Relaxed structures from a DFT study of interstitial Mo in ZrSiO4 (I41/amd)

They can include metastable forms and reference structures, such as a clean host or a free molecule. Learned potentials proposed many of the starting structures, and made any amorphous part.

A periodic cell (MoO64Si16Zr16, charge +6), relaxed in DD-RSH-CAM with forces of up to 0.28 eV/Å left:
97
Lattice="6.6226 -6.6226 5.988 6.6226 6.6226 5.988 -6.6226 -6.6226 5.988" pbc="T T T"
O 1.212 -1.851 2.589
O -1.221 -1.75 2.639
Si 0.08 -1.837 3.687
Zr 3.373 1.54 3.854
O 3.277 -2.912 4.174
O 3.259 -0.507 4.164
O -0.186 -0.274 4.218
O 0.038 -2.814 4.908
Si 3.267 -1.712 5.241
Zr 0.017 -5.011 5.252
O -4.552 -5.145 5.617
O 2.138 -5.061 5.698
O -2.115 -4.914 5.702
O 4.592 -4.895 5.667
O 4.516 1.548 5.687
O 2.102 1.565 5.689
O 4.486 -1.72 6.303
O 2.061 -1.65 6.316
Zr 6.544 -1.616 6.574
Zr 6.679 4.74 6.627
Si -3.36 -5.07 6.688
Si 3.37 -4.91 6.702
Si 3.305 1.536 6.757
Zr 0.045 -1.765 6.865
O 6.871 -3.703 7.035
O -0.027 -6.204 7.129
O 6.569 2.761 7.139
O 0.019 -3.801 7.195
O 6.658 0.365 7.194
O 6.418 -6.327 7.341
O -3.738 -3.745 7.685
O 3.686 -6.233 7.763
O 3.334 0.37 7.843
O 3.299 2.754 7.819
O -3.313 -6.151 7.865
O 3.232 -3.82 7.867
Zr 3.154 -8.537 8.14
Zr -3.293 -8.311 8.23
Si -0.039 -5.028 8.235
Si 7.926 -3.669 8.208
Zr 3.325 -1.663 8.236
Si 6.627 1.583 8.262
O -1.221 -8.296 8.608
O 1.197 -8.237 8.617
O 5.434 -1.686 8.6
Mo 5.356 -6.357 8.659
O 7.838 -2.072 8.706
O -1.168 -1.682 8.673
O 1.229 -1.669 8.686
O 1.163 -5.09 9.328
O -1.245 -4.967 9.304
O 5.27 -4.796 9.33
O 7.836 1.649 9.334
O 5.427 1.651 9.347
O 7.889 -4.715 9.39
Si -0.029 -8.287 9.673
Si 6.537 -1.694 9.747
Zr 3.327 1.604 9.748
Zr 9.94 1.658 9.739
Si 0.034 -1.669 9.766
Zr 3.078 -4.789 9.902
O 3.584 -7.015 10.047
O 3.27 -9.459 10.13
O 9.999 -2.923 10.081
O 9.949 -0.494 10.125
O 3.373 -0.442 10.141
O 3.288 -2.821 10.18
O -0.003 -9.496 10.727
O 6.674 -0.46 10.748
O -0.069 -7.086 10.764
O 0.052 -2.936 10.782
O 6.499 -2.865 10.849
O -0.007 -0.496 10.869
Zr 0.024 -11.566 11.109
Si 3.375 -8.231 11.193
Zr -0.051 -5.034 11.248
Si 9.958 -1.734 11.183
Si 3.321 -1.602 11.246
Zr 6.658 -4.856 11.314
O 2.066 -4.945 11.709
O 4.498 -4.941 11.66
O 4.578 -8.273 12.302
O 2.147 -8.132 12.255
O 11.14 -1.774 12.297
O 8.723 -1.746 12.26
O 2.106 -1.632 12.3
O 4.518 -1.621 12.314
Zr 6.582 -1.647 12.71
Si 3.323 -4.941 12.758
O 6.617 -6.217 13.05
O 6.659 -3.788 13.144
O 3.316 -6.156 13.826
O 3.326 -3.752 13.827
Zr 3.46 -8.138 14.197
Si 6.629 -5.037 14.184
O 5.429 -5.036 15.267
O 7.835 -5.023 15.263

A periodic cell (MoO64Si16Zr16, charge +5, net moment 1 μB), relaxed in DD-RSH-CAM with forces of up to 0.34 eV/Å left:
97
Lattice="6.6226 -6.6226 5.988 6.6226 6.6226 5.988 -6.6226 -6.6226 5.988" pbc="T T T"
O 1.224 -1.852 2.588
O -1.21 -1.774 2.653
Si 0.094 -1.831 3.696
Zr 3.369 1.544 3.864
O 3.28 -2.904 4.176
O 3.269 -0.502 4.159
O -0.117 -0.287 4.257
O 0.047 -2.83 4.906
Si 3.268 -1.702 5.24
Zr 0.018 -5.01 5.257
O -4.555 -5.14 5.612
O 2.139 -5.047 5.704
O -2.115 -4.916 5.701
O 4.582 -4.892 5.665
O 2.096 1.583 5.678
O 4.515 1.563 5.69
O 4.487 -1.702 6.3
O 2.059 -1.637 6.307
Zr 6.54 -1.617 6.575
Zr 6.686 4.741 6.62
Si -3.362 -5.071 6.684
Si 3.371 -4.915 6.729
Zr 0.041 -1.757 6.845
Si 3.293 1.568 6.755
O 6.865 -3.696 7.035
O -0.024 -6.207 7.13
O 6.581 2.759 7.134
O 6.465 -6.333 7.23
O 0.012 -3.801 7.194
O 6.661 0.363 7.195
O -3.74 -3.745 7.683
O 3.653 -6.193 7.786
O 3.238 -3.775 7.849
O 3.321 0.391 7.838
O 3.293 2.787 7.819
O -3.313 -6.152 7.86
Zr 3.186 -8.472 8.168
Zr -3.293 -8.31 8.226
Si -0.027 -5.029 8.236
Si 7.922 -3.671 8.204
Zr 3.323 -1.663 8.237
Si 6.623 1.584 8.26
O -1.219 -8.302 8.609
O 1.2 -8.25 8.619
Mo 5.471 -6.378 8.609
O 5.436 -1.675 8.601
O 7.838 -2.076 8.711
O -1.173 -1.692 8.662
O 1.225 -1.675 8.668
O 1.177 -5.083 9.319
O -1.24 -4.973 9.303
O 7.828 1.647 9.338
O 5.421 1.651 9.34
O 7.893 -4.725 9.374
O 5.243 -4.813 9.451
Si -0.025 -8.298 9.672
Si 0.034 -1.681 9.748
Si 6.537 -1.695 9.75
Zr 3.317 1.617 9.733
Zr 9.933 1.663 9.759
Zr 3.15 -4.821 9.877
O 3.26 -9.476 10.143
O 3.535 -7.046 10.069
O 10.001 -2.914 10.087
O 9.952 -0.491 10.133
O 3.37 -0.439 10.139
O 3.285 -2.824 10.177
O -0.01 -9.503 10.73
O 6.677 -0.458 10.745
O -0.063 -7.093 10.761
O 0.048 -2.94 10.773
O -0.002 -0.504 10.838
O 6.512 -2.86 10.853
Zr 0.012 -11.588 11.119
Si 3.356 -8.244 11.203
Zr -0.032 -5.037 11.233
Si 9.961 -1.726 11.194
Si 3.325 -1.609 11.238
Zr 6.599 -4.876 11.269
O 2.063 -4.956 11.697
O 4.485 -4.95 11.712
O 4.564 -8.283 12.308
O 2.134 -8.151 12.275
O 11.149 -1.762 12.299
O 8.732 -1.727 12.271
O 2.11 -1.634 12.293
O 4.521 -1.625 12.311
Zr 6.596 -1.662 12.712
Si 3.289 -4.946 12.772
O 6.605 -6.226 13.052
O 6.637 -3.792 13.137
O 3.283 -6.16 13.842
O 3.296 -3.753 13.839
Zr 3.455 -8.139 14.203
Si 6.616 -5.037 14.175
O 5.417 -5.041 15.266
O 7.821 -5.025 15.259

A periodic cell (MoO64Si16Zr16, charge +4, net moment 2 μB), relaxed in DD-RSH-CAM with forces of up to 0.22 eV/Å left:
97
Lattice="6.6226 -6.6226 5.988 6.6226 6.6226 5.988 -6.6226 -6.6226 5.988" pbc="T T T"
O 1.247 -1.831 2.591
O -1.195 -1.795 2.675
Si 0.119 -1.802 3.704
Zr 3.372 1.542 3.868
O 3.288 -2.894 4.167
O 3.294 -0.497 4.161
O -0.029 -0.316 4.366
O 0.064 -2.847 4.889
Zr 0.01 -5.003 5.243
Si 3.283 -1.7 5.236
O -4.557 -5.143 5.622
O 2.111 -5.017 5.679
O -2.121 -4.911 5.7
O 4.542 -4.875 5.652
O 2.103 1.586 5.681
O 4.518 1.568 5.693
O 4.496 -1.697 6.3
O 2.075 -1.641 6.301
Zr 6.548 -1.616 6.568
Zr 6.682 4.827 6.632
Si -3.365 -5.069 6.686
Si 3.336 -4.929 6.722
Zr 0.049 -1.742 6.803
Si 3.295 1.572 6.759
O 6.857 -3.692 7.049
O 6.424 -6.375 7.137
O -0.021 -6.205 7.131
O 6.585 2.779 7.129
O 0.005 -3.795 7.184
O 6.655 0.373 7.187
O 3.548 -6.217 7.722
O 3.241 -3.776 7.843
O 3.319 0.389 7.835
O 3.286 2.787 7.822
O -3.299 -6.148 7.862
Zr 3.204 -8.456 8.152
Zr -3.293 -8.306 8.222
Si -0.024 -5.02 8.232
Si 7.917 -3.679 8.211
Zr 3.327 -1.668 8.232
Si 6.614 1.604 8.248
O -1.212 -8.31 8.613
O 1.208 -8.263 8.624
O -1.171 -1.706 8.64
O 1.231 -1.695 8.643
O 5.439 -1.678 8.606
Mo 5.389 -6.384 8.664
O 7.841 -2.08 8.713
O 1.178 -5.063 9.317
O -1.24 -4.965 9.3
O 5.411 1.649 9.332
O 7.821 1.647 9.325
O 7.911 -4.727 9.38
O 5.255 -4.786 9.509
Si -0.017 -8.315 9.681
Si 0.039 -1.705 9.722
Zr 3.297 1.625 9.734
Si 6.54 -1.703 9.756
Zr 9.927 1.671 9.76
Zr 3.166 -4.813 9.871
O 3.258 -9.467 10.14
O 3.561 -7.036 10.063
O 10.005 -2.913 10.077
O 9.95 -0.494 10.133
O 3.372 -0.436 10.136
O 3.288 -2.819 10.175
O -0.012 -9.512 10.749
O 6.677 -0.46 10.743
O -0.052 -7.094 10.757
O 0.048 -2.935 10.77
O 0.006 -0.512 10.786
O 6.527 -2.863 10.864
Zr -0.022 -11.656 11.201
Si 3.363 -8.238 11.194
Zr -0.026 -5.013 11.238
Si 9.957 -1.732 11.191
Si 3.332 -1.605 11.236
Zr 6.597 -4.904 11.27
O 2.067 -4.958 11.692
O 4.486 -4.96 11.735
O 4.565 -8.283 12.299
O 2.141 -8.14 12.266
O 11.137 -1.784 12.295
O 8.724 -1.741 12.261
O 2.123 -1.628 12.291
O 4.53 -1.622 12.307
Zr 6.603 -1.671 12.72
Si 3.283 -4.949 12.777
O 6.608 -6.229 13.081
O 6.634 -3.799 13.153
O 2.878 -10.363 13.667
O 3.272 -6.165 13.845
O 3.292 -3.754 13.84
Zr 3.46 -8.142 14.202
Si 6.614 -5.037 14.203
O 5.408 -5.05 15.285
O 7.819 -5.033 15.281

A periodic cell (MoO64Si16Zr16, charge +3, net moment 3 μB), relaxed in DD-RSH-CAM with forces of up to 0.20 eV/Å left:
97
Lattice="6.6226 -6.6226 5.988 6.6226 6.6226 5.988 -6.6226 -6.6226 5.988" pbc="T T T"
Mo 1.648 0.114 1.493
O -1.226 -1.743 2.649
O 1.201 -1.551 2.654
Si -0.039 -1.644 3.746
Zr 3.417 1.689 3.784
O 3.331 -0.471 4.115
O 3.339 -2.892 4.181
O 0.042 -2.86 4.793
O -0.045 -0.416 4.794
Zr 0.031 -4.971 5.211
Si 3.308 -1.648 5.24
O -2.079 -4.86 5.543
O 4.472 -4.988 5.634
O 2.092 1.632 5.582
O 4.514 1.657 5.649
O 2.083 -4.988 5.662
O -4.562 -5.089 6.001
O 2.092 -1.65 6.301
O 4.515 -1.636 6.31
Zr 6.396 4.773 6.643
Si 3.283 -4.978 6.745
Si -3.109 -4.847 6.73
Zr -0.005 -1.671 6.742
Zr 6.611 -1.645 6.741
Si 3.275 1.645 6.698
O -0.029 -6.183 7.141
O -0.011 -3.767 7.148
O 6.449 -3.734 7.106
O 6.629 0.423 7.135
O 6.646 2.817 7.133
O 6.304 -6.164 7.209
O -3.008 -6.164 7.753
O 3.324 -6.183 7.821
O 3.306 -3.767 7.814
O 3.282 0.445 7.784
O 3.272 2.851 7.779
O -3.153 -3.734 7.856
Zr 3.276 -8.277 8.247
Si 0.013 -4.977 8.216
Si 6.404 -4.847 8.232
Zr 3.301 -1.672 8.219
Si 6.632 1.611 8.217
Zr -3.102 -8.472 8.319
O 1.234 -8.268 8.648
O 7.812 -1.69 8.638
O -1.142 -8.331 8.667
O 5.393 -1.677 8.664
O -1.219 -1.636 8.65
O 1.203 -1.65 8.661
O 7.858 -5.089 8.96
O -1.176 -4.988 9.328
O 1.212 -4.988 9.3
O 5.413 1.641 9.257
O 7.828 1.632 9.302
O 5.375 -4.859 9.419
Zr 3.356 1.65 9.622
Si 0.065 -8.297 9.744
Zr 3.266 -4.971 9.749
Si 6.612 -1.679 9.726
Si -0.013 -1.648 9.721
Zr 9.901 1.6 9.75
O 3.316 -7.09 10.149
O 9.881 -2.886 10.15
O 9.899 -0.465 10.147
O 3.255 -9.521 10.151
O 3.253 -2.86 10.168
O 3.34 -0.416 10.168
O 0.037 -9.508 10.8
O 0.019 -7.088 10.803
O -0.044 -2.891 10.781
O 6.663 -2.899 10.799
O -0.035 -0.471 10.847
O 6.601 -0.467 10.801
Zr -0.122 -11.557 11.18
Si 3.305 -8.301 11.224
Zr 0.015 -5.022 11.201
Si 9.853 -1.674 11.206
Si 3.335 -1.644 11.216
Zr 6.562 -4.972 11.326
O 2.09 -4.991 11.647
O 4.504 -4.982 11.693
O 2.105 -8.312 12.312
O 4.525 -8.3 12.287
O 4.522 -1.742 12.313
O 11.06 -1.708 12.282
O 2.094 -1.55 12.308
O 8.683 -1.645 12.302
Si 3.285 -5.012 12.733
Zr 6.643 -1.654 12.7
O 6.636 -6.177 13.166
O 6.645 -3.772 13.171
O 3.288 -6.2 13.815
O 3.272 -3.805 13.817
Zr 3.306 -8.267 14.212
Si 6.643 -4.978 14.252
O 5.404 -4.965 15.301
O 7.826 -4.99 15.369

A periodic cell (MoO64Si16Zr16, charge +2, net moment 2 μB), relaxed in DD-RSH-CAM:
97
Lattice="6.6226 -6.6226 5.988 6.6226 6.6226 5.988 -6.6226 -6.6226 5.988" pbc="T T T"
Mo 1.648 0.099 1.493
O -1.232 -1.735 2.671
O 1.212 -1.615 2.683
Si -0.034 -1.661 3.752
Zr 3.405 1.681 3.771
O 3.321 -0.454 4.133
O 3.335 -2.882 4.179
O 0.027 -2.869 4.813
O -0.036 -0.428 4.8
Zr 0.026 -4.977 5.214
Si 3.305 -1.649 5.237
O 4.472 -4.973 5.625
O -2.076 -4.865 5.555
O 2.089 1.639 5.589
O 4.508 1.657 5.649
O 2.082 -4.984 5.659
O -4.547 -5.098 5.97
O 2.093 -1.652 6.305
O 4.512 -1.638 6.311
Si 3.285 -4.977 6.738
Si -3.115 -4.876 6.743
Zr -0.007 -1.672 6.742
Zr 6.613 -1.643 6.734
Si 3.275 1.645 6.702
Zr 6.469 4.844 6.678
O -0.019 -6.179 7.145
O 6.473 -3.741 7.107
O 6.629 0.424 7.139
O 6.633 2.822 7.13
O 6.252 -6.178 7.205
O -0.011 -3.766 7.157
O -2.957 -6.178 7.757
O 3.314 -6.179 7.817
O 3.306 -3.766 7.804
O 3.282 0.445 7.787
O 3.272 2.847 7.787
O -3.178 -3.741 7.854
Zr 3.286 -8.279 8.239
Si 0.01 -4.976 8.224
Si 6.41 -4.876 8.219
Zr 3.302 -1.672 8.22
Si 6.628 1.623 8.213
Zr -3.174 -8.401 8.284
O 1.233 -8.271 8.65
O 7.815 -1.687 8.64
O -1.152 -8.322 8.655
O 1.203 -1.652 8.656
O 5.397 -1.676 8.659
O -1.217 -1.638 8.651
O 7.842 -5.099 8.991
O -1.176 -4.973 9.336
O 1.213 -4.984 9.303
O 5.409 1.639 9.259
O 7.822 1.638 9.303
O 5.371 -4.865 9.407
Zr 3.35 1.646 9.645
Si 0.046 -8.291 9.734
Zr 3.269 -4.977 9.747
Si 6.614 -1.681 9.726
Si -0.01 -1.649 9.724
Zr 9.903 1.625 9.735
O 3.268 -2.87 10.149
O 9.905 -0.46 10.147
O 3.258 -9.526 10.156
O 3.314 -7.09 10.151
O 9.89 -2.88 10.151
O 3.331 -0.428 10.162
O 0.028 -9.503 10.799
O 0.013 -7.083 10.802
O -0.04 -2.882 10.782
O 6.66 -2.903 10.794
O -0.026 -0.454 10.829
O 6.603 -0.468 10.799
Zr -0.11 -11.564 11.191
Si 3.304 -8.303 11.223
Zr 0.014 -4.998 11.215
Si 3.329 -1.661 11.209
Si 9.872 -1.668 11.216
Zr 6.569 -4.977 11.305
O 2.096 -4.985 11.647
O 4.509 -4.984 11.691
O 2.103 -8.309 12.31
O 4.521 -8.298 12.29
O 4.527 -1.735 12.291
O 11.07 -1.699 12.294
O 2.084 -1.616 12.279
O 8.685 -1.648 12.3
Si 3.29 -5 12.737
Zr 6.632 -1.656 12.711
O 6.635 -6.178 13.163
O 6.646 -3.776 13.163
O 3.289 -6.199 13.811
O 3.284 -3.801 13.819
Zr 3.304 -8.267 14.216
Si 6.643 -4.977 14.248
O 5.41 -4.966 15.301
O 7.829 -4.983 15.361

A periodic cell (MoO64Si16Zr16, charge +1, net moment 1 μB), relaxed in DD-RSH-CAM:
97
Lattice="6.6226 -6.6226 5.988 6.6226 6.6226 5.988 -6.6226 -6.6226 5.988" pbc="T T T"
Mo 1.647 0.097 1.492
O -1.251 -1.733 2.681
O 1.189 -1.636 2.681
Si -0.046 -1.663 3.748
Zr 3.375 1.654 3.733
O 3.323 -2.883 4.19
O 3.333 -0.454 4.158
O 0.02 -2.868 4.816
O -0.04 -0.433 4.802
Zr 0.029 -4.978 5.209
Si 3.308 -1.657 5.246
O -2.064 -4.859 5.545
O 4.474 -4.962 5.627
O 2.083 1.632 5.598
O 4.502 1.651 5.64
O 2.084 -4.983 5.659
O -4.529 -5.065 5.907
O 2.093 -1.651 6.311
O 4.514 -1.65 6.322
Si 3.289 -4.976 6.736
Si -3.119 -4.893 6.725
Zr -0.009 -1.671 6.736
Zr 6.616 -1.651 6.733
Si 3.278 1.642 6.699
Zr 6.514 4.89 6.674
O -0.006 -6.177 7.145
O 6.495 -3.745 7.128
O 6.626 0.42 7.142
O 6.637 2.821 7.122
O 6.197 -6.167 7.225
O -0.008 -3.765 7.157
O -2.902 -6.167 7.737
O 3.301 -6.177 7.817
O 3.303 -3.765 7.804
O -3.2 -3.745 7.834
O 3.287 0.441 7.787
O 3.271 2.843 7.785
Zr 3.293 -8.281 8.225
Si 0.006 -4.976 8.225
Si 6.414 -4.893 8.237
Zr 3.304 -1.671 8.226
Si 6.629 1.63 8.207
Zr -3.218 -8.356 8.288
O 7.816 -1.683 8.642
O -1.218 -1.65 8.64
O -1.153 -8.315 8.657
O 1.235 -8.279 8.655
O 1.203 -1.651 8.651
O 5.399 -1.677 8.664
O 7.825 -5.066 9.054
O -1.179 -4.962 9.335
O 1.211 -4.982 9.303
O 5.409 1.642 9.254
O 7.821 1.637 9.302
O 5.36 -4.858 9.417
Si 0.04 -8.298 9.737
Si -0.013 -1.657 9.715
Si 6.616 -1.679 9.73
Zr 3.342 1.649 9.656
Zr 9.916 1.635 9.733
Zr 3.266 -4.978 9.753
O 3.275 -2.869 10.146
O 9.893 -2.885 10.143
O 9.906 -0.464 10.144
O 3.258 -9.522 10.152
O 3.311 -7.086 10.153
O 3.335 -0.433 10.16
O 0.025 -9.508 10.807
O 0.012 -7.087 10.806
O -0.028 -2.883 10.772
O 6.66 -2.899 10.798
O -0.038 -0.454 10.804
O 6.607 -0.463 10.797
Zr -0.079 -11.591 11.229
Si 3.301 -8.301 11.22
Zr 0.002 -4.988 11.217
Si 3.341 -1.663 11.213
Si 9.878 -1.674 11.213
Zr 6.577 -4.974 11.293
O 2.096 -4.986 11.647
O 4.509 -4.981 11.695
O 2.102 -8.306 12.308
O 4.519 -8.299 12.286
O 4.546 -1.733 12.28
O 8.683 -1.656 12.294
O 11.07 -1.692 12.293
O 2.106 -1.637 12.281
Si 3.289 -4.993 12.742
Zr 6.625 -1.658 12.725
O 6.631 -6.181 13.163
O 6.647 -3.78 13.165
O 3.292 -6.202 13.808
O 3.281 -3.802 13.827
Zr 3.302 -8.274 14.217
Si 6.64 -4.981 14.251
O 5.416 -4.972 15.309
O 7.835 -4.99 15.352

A periodic cell (MoO64Si16Zr16), relaxed in DD-RSH-CAM with forces of up to 0.18 eV/Å left:
97
Lattice="6.6226 -6.6226 5.988 6.6226 6.6226 5.988 -6.6226 -6.6226 5.988" pbc="T T T"
Mo 1.647 0.148 1.489
O -1.247 -1.727 2.694
O 1.191 -1.643 2.711
Zr 3.336 1.625 3.716
Si -0.042 -1.665 3.761
O 3.308 -2.887 4.187
O 3.349 -0.456 4.175
O 0.012 -2.872 4.83
O -0.044 -0.437 4.815
Zr 0.032 -4.981 5.214
Si 3.31 -1.667 5.244
O 4.48 -4.955 5.628
O -2.048 -4.867 5.564
O 2.08 1.623 5.621
O 4.503 1.644 5.647
O 2.087 -4.988 5.659
O -4.484 -4.991 5.791
O 2.094 -1.653 6.311
O 4.513 -1.664 6.323
Si 3.295 -4.978 6.733
Si -3.141 -4.893 6.72
Zr -0.01 -1.671 6.74
Zr 6.614 -1.659 6.723
Si 3.285 1.638 6.707
Zr 6.556 4.918 6.699
O -0.001 -6.181 7.149
O 6.513 -3.742 7.134
O 6.622 0.418 7.146
O 6.64 2.819 7.129
O 6.169 -6.162 7.229
O -0.002 -3.767 7.161
O -2.878 -6.161 7.736
O 3.297 -6.18 7.814
O 3.298 -3.766 7.801
O -3.216 -3.742 7.83
O 3.295 0.435 7.792
O 3.272 2.842 7.792
Zr 3.301 -8.284 8.217
Si 0.002 -4.978 8.229
Si 6.438 -4.894 8.243
Zr 3.305 -1.672 8.221
Si 6.627 1.629 8.213
Zr -3.264 -8.327 8.261
O -1.161 -8.317 8.65
O -1.219 -1.668 8.635
O 7.817 -1.678 8.643
O 1.232 -8.285 8.657
O 1.202 -1.654 8.652
O 5.4 -1.676 8.661
O 7.784 -4.995 9.167
O -1.184 -4.957 9.334
O 1.21 -4.988 9.304
O 5.41 1.642 9.266
O 7.824 1.632 9.304
O 5.347 -4.867 9.4
Si 0.028 -8.306 9.734
Zr 3.267 -4.979 9.746
Si -0.017 -1.67 9.715
Si 6.615 -1.675 9.728
Zr 9.932 1.645 9.734
Zr 3.329 1.651 9.682
O 3.27 -9.509 10.147
O 3.285 -2.871 10.131
O 9.894 -2.889 10.144
O 9.912 -0.467 10.146
O 3.34 -0.437 10.147
O 3.307 -7.082 10.154
O 0.024 -9.513 10.807
O 0.006 -7.091 10.804
O -0.016 -2.89 10.772
O 6.647 -2.887 10.803
O -0.06 -0.46 10.784
O 6.608 -0.46 10.795
Si 3.302 -8.296 11.221
Zr -0.012 -4.979 11.217
Si 3.337 -1.665 11.2
Si 9.889 -1.681 11.217
Zr -0.038 -11.627 11.252
Zr 6.589 -4.972 11.269
O 2.095 -4.99 11.645
O 4.508 -4.981 11.684
O 2.101 -1.646 12.246
O 2.102 -8.3 12.307
O 4.517 -8.298 12.288
O 4.541 -1.725 12.27
O 8.684 -1.661 12.292
O 11.077 -1.694 12.301
Si 3.291 -4.992 12.737
Zr 6.617 -1.663 12.731
O 6.624 -6.188 13.158
O 6.645 -3.781 13.159
O 3.296 -6.204 13.803
O 3.279 -3.803 13.821
Zr 3.302 -8.28 14.228
Si 6.633 -4.985 14.244
O 5.414 -4.98 15.303
O 7.838 -5.002 15.329

A periodic cell (MoO64Si16Zr16, charge -1, net moment 1 μB), relaxed in DD-RSH-CAM with forces of up to 0.31 eV/Å left:
97
Lattice="6.6226 -6.6226 5.988 6.6226 6.6226 5.988 -6.6226 -6.6226 5.988" pbc="T T T"
Mo 1.694 0.155 1.634
O -1.191 -1.674 2.649
O 1.22 -1.809 2.729
Zr 3.382 1.598 3.659
Si -0.019 -1.707 3.76
O 3.359 -2.9 4.231
O 3.32 -0.482 4.242
O -0.009 -0.461 4.793
O -0.045 -2.888 4.857
Zr -0.055 -4.994 5.259
Si 3.315 -1.69 5.297
O -2.149 -5.007 5.628
O 2.068 1.624 5.626
O 4.512 1.641 5.65
O 2.066 -4.973 5.685
O 4.489 -4.951 5.654
O 2.087 -1.692 6.341
O 4.52 -1.653 6.369
Si -3.492 -4.924 6.605
Si 3.294 -4.95 6.739
Zr -0.01 -1.678 6.749
Zr 6.625 -1.643 6.73
Si 3.281 1.641 6.697
Zr 6.562 4.922 6.716
O 6.612 2.827 7.146
O 0.013 -6.193 7.183
O 6.213 -6.153 7.245
O -0.022 -3.772 7.171
O 6.519 -3.712 7.166
O 6.625 0.43 7.169
O 3.301 -6.155 7.824
O -3.277 -3.769 7.787
O 3.299 -3.744 7.83
O 3.295 0.436 7.775
O 3.289 2.865 7.762
O -2.838 -6.247 7.956
Zr 3.339 -8.24 8.211
Si 0.002 -4.976 8.243
Si 6.415 -4.878 8.249
Si 6.638 1.64 8.244
Zr -3.187 -8.337 8.344
Zr 3.306 -1.636 8.264
O 7.82 -1.674 8.639
O -1.109 -8.336 8.664
O 1.275 -8.292 8.685
O -1.21 -1.657 8.671
O 5.401 -1.659 8.696
O 1.199 -1.647 8.661
O 7.761 -5.034 9.176
O 1.216 -4.967 9.313
O 7.83 1.641 9.327
O 5.424 1.655 9.304
O -1.154 -4.916 9.367
O 5.334 -4.844 9.409
Si 6.63 -1.672 9.739
Si 0 -1.649 9.742
Zr 3.315 1.745 9.674
Si 0.067 -8.297 9.755
Zr 3.258 -4.934 9.77
Zr 9.948 1.625 9.77
O 3.483 -9.363 10.039
O 9.915 -2.892 10.129
O 9.911 -0.476 10.147
O 3.315 -6.997 10.18
O 3.261 -2.828 10.192
O 3.296 -0.407 10.163
O -0.005 -9.482 10.836
O 0.021 -7.067 10.808
O 0.014 -2.867 10.806
O 6.671 -2.892 10.802
O 0.015 -0.453 10.834
O 6.63 -0.467 10.817
Si 3.341 -8.247 11.205
Zr -0.012 -4.966 11.24
Si 9.903 -1.69 11.206
Si 3.343 -1.603 11.249
Zr 0.118 -11.601 11.296
O 2.185 -11.001 11.313
Zr 6.596 -4.985 11.27
O 2.09 -4.952 11.678
O 4.507 -4.971 11.693
O 2.114 -8.284 12.266
O 4.528 -8.267 12.306
O 4.57 -1.699 12.287
O 8.705 -1.666 12.292
O 11.104 -1.686 12.282
O 2.137 -1.586 12.355
Zr 6.637 -1.671 12.738
Si 3.299 -4.993 12.761
O 6.583 -6.198 13.127
O 6.622 -3.789 13.147
O 3.284 -6.221 13.803
O 3.32 -3.806 13.845
Zr 3.309 -8.323 14.211
Si 6.592 -5.002 14.228
O 7.824 -5.041 15.247
O 5.394 -5.004 15.295

A periodic cell (MoO64Si16Zr16, charge -2), relaxed in DD-RSH-CAM with forces of up to 0.22 eV/Å left:
97
Lattice="6.6226 -6.6226 5.988 6.6226 6.6226 5.988 -6.6226 -6.6226 5.988" pbc="T T T"
Mo 1.69 0.181 1.591
O -1.175 -1.667 2.646
O 1.248 -1.767 2.756
Zr 3.356 1.565 3.633
Si -0.007 -1.692 3.759
O 3.35 -2.905 4.232
O 3.312 -0.486 4.267
O -0.013 -0.459 4.806
O -0.042 -2.88 4.853
Zr -0.071 -4.99 5.257
Si 3.31 -1.701 5.302
O -2.176 -4.996 5.629
O 4.485 -4.966 5.649
O 2.07 1.623 5.638
O 2.057 -4.974 5.695
O 4.518 1.636 5.652
O 2.084 -1.705 6.35
O 4.513 -1.661 6.376
Si -3.562 -4.89 6.59
Si 3.298 -4.956 6.734
Zr 6.623 -1.648 6.721
Si 3.288 1.638 6.695
Zr 6.596 4.947 6.716
Zr -0.014 -1.675 6.751
O 6.626 2.831 7.148
O 0.001 -6.199 7.184
O -0.032 -3.776 7.169
O 6.501 -3.683 7.198
O 6.626 0.43 7.167
O 6.224 -6.155 7.261
O 3.3 -6.157 7.826
O -3.251 -3.747 7.777
O 3.301 -3.748 7.828
O 3.304 0.434 7.774
O 3.296 2.861 7.765
O -2.861 -6.301 7.999
Zr 3.349 -8.238 8.204
Si -0.009 -4.98 8.242
Si 6.644 1.643 8.241
Zr -3.216 -8.328 8.333
Si 6.453 -4.872 8.259
Zr 3.305 -1.635 8.27
O 7.819 -1.671 8.642
O -1.117 -8.36 8.666
O 1.273 -8.296 8.688
O -1.213 -1.67 8.657
O 1.195 -1.66 8.662
O 5.397 -1.642 8.701
O 7.756 -5.006 9.234
O 1.213 -4.968 9.303
O 7.832 1.64 9.328
O 5.424 1.659 9.297
O -1.163 -4.923 9.366
O 5.344 -4.851 9.403
Si -0.009 -1.665 9.736
Si 6.628 -1.664 9.74
Zr 3.315 1.751 9.671
Si 0.06 -8.314 9.76
Zr 3.267 -4.927 9.768
Zr 9.972 1.621 9.767
O 3.513 -9.344 10.021
O 9.919 -2.901 10.13
O 9.909 -0.484 10.148
O 3.315 -6.989 10.178
O 3.28 -2.821 10.183
O 3.291 -0.405 10.154
O 0.013 -7.067 10.799
O 0.009 -2.885 10.794
O 6.66 -2.881 10.805
O -0.024 -0.47 10.815
O 6.628 -0.459 10.817
O 0.002 -9.48 10.857
Si 3.344 -8.242 11.199
Zr -0.015 -4.965 11.239
Si 9.906 -1.699 11.207
Si 3.333 -1.595 11.25
O 2.199 -10.896 11.291
Zr 6.609 -4.981 11.266
Zr 0.229 -11.664 11.397
O 2.091 -4.951 11.67
O 4.51 -4.966 11.695
O 2.119 -8.273 12.262
O 4.532 -8.261 12.295
O 4.569 -1.69 12.28
O 8.703 -1.67 12.29
O 11.103 -1.686 12.288
O 2.129 -1.629 12.34
Zr 6.632 -1.68 12.741
Si 3.297 -4.992 12.758
O 6.596 -6.205 13.122
O 6.636 -3.792 13.148
O 3.271 -6.228 13.789
O 3.309 -3.802 13.836
Zr 3.307 -8.326 14.213
Si 6.592 -5.012 14.23
O 5.355 -5.017 15.233
O 7.824 -5.063 15.251
